Calculated properties

Crystal	Symmetry	System	observed	Functional	Remark	Result
tetragonal MnCo3	P4/mmm	(1 1 0) facet, 7.9 Å film	-	PBEsol	-	E_vac − E_F 4.93 eV
CaO	-	(001) film, about 14 Å thick, with Mg for the outermost Ca	-	RPBE	-	calculated band gap 2.98 eV
monoclinic ordered Bi2Se0.5S2.5	Pm	-	-	SevenNet-l3i5+D3(BJ) (machine-learned potential)	-	bulk elastic modulus 37 GPa
B20 MnSi	P213	(0 0 1) facet, 6.7 Å film	-	PBEsol	-	E_vac − E_F 4.37 eV
PtPdSi2	Pmc21	(010) surface, 12.0 Å film	-	PBEsol	-	specific surface energy 2.24 J/m²
hexagonal Li2AuP	P63/mmc	(0001) facet, 3.9 Å film	-	PBEsol	-	N(E) within ~0.2 eV of E_F 0.053 states/eV per atom
hexagonal LuOs3B2	P6/mmm	Ru(Os), 1 in 18	-	PET-OMAD-S (machine-learned potential)	-	substitution energy E_sub -0.39 eV
hexagonal GaSe	P63/mmc	(10-10) facet, 13.1 Å film	-	PBE	-	N(E) within ~0.2 eV of E_F 0.355 states/eV per atom
orthorhombic HfSiO4	Cmmm	(0 1 0) facet, 16.4 Å film	-	PBE	-	specific surface energy 1.24 J/m²
cubic ordered Li2Se0.75S0.25	Pm-3m	-	-	GW (G0W0 from PBEsol)	-	calculated band gap 4.37 eV
rhombohedral InVC2	R3m	-	-	PET-OMat-S (machine-learned potential)	-	bulk elastic modulus 133 GPa
HfAl3	C2/m	Mo substituting for Hf, 1 in 8	-	PBEsol	-	N(E) within ~0.4 eV of E_F 0.332 states/eV per atom
tetragonal NbSiAs	P4/nmm	(1 0 0) facet, 7.0 Å film	-	PBE	-	specific surface energy 1.84 J/m²
trigonal ordered GaSe0.5S0.5	P3m1	Br(S) (site 4 of 4), 1 in 12	-	LDA	doubtful	total magnetic moment per cell 0.444 μ_B; largest on-site spin moment 0.030 μ_B
trigonal CdHg2SeTe2	P3m1	(11-20) facet, 9.2 Å film	-	HSE06	-	IP 5.62 eV
tetragonal ZrSn2GeO8	I-4	-	-	MACE-MPA-0+D3(BJ) (machine-learned potential)	-	max. Γ phonon freq. (computed cell) 712.5 cm⁻¹
In4GaAs2Sb3	Cm	-	-	PBE+D3	-	E_f -0.18 eV per atom
orthorhombic LiC	Immm	-	-	LDA	-	calculated band gap 3.21 eV
matlockite-type YOCl	-	Sr(Y), 1 in 8	-	r2SCAN	-	unit cell dimension a 3.892 Å; c-axis lattice parameter 6.864 Å; mean dopant-site bond length (CN = 4) 2.495 Å; change in cell volume per atom 2.532 %
diamond cubic Si	Fd-3m	-	volume = 20.02 Å³/atom (298 K, diffraction)	PBE	-	mean atomic volume 20.5 A^3/atom
tetragonal GeSi5	I-4m2	(1 0 0) facet, 5.8 Å film, hydrogen-capped	-	HSE06@PBE	-	IP 5.19 eV
hexagonal Si3As3N	P63/m	-	-	revTPSS	-	direction-averaged hole mass m_h (harmonic mean) 0.336 m_0
orthorhombic TaWMo	Fmm2	(0 1 0) facet, 9.2 Å film	-	PBE	-	specific surface energy 2.79 J/m²
AuCuSn2	Imm2	-	-	BLYP	-	N(E) within ~0.2 eV of E_F 0.312 states/eV per atom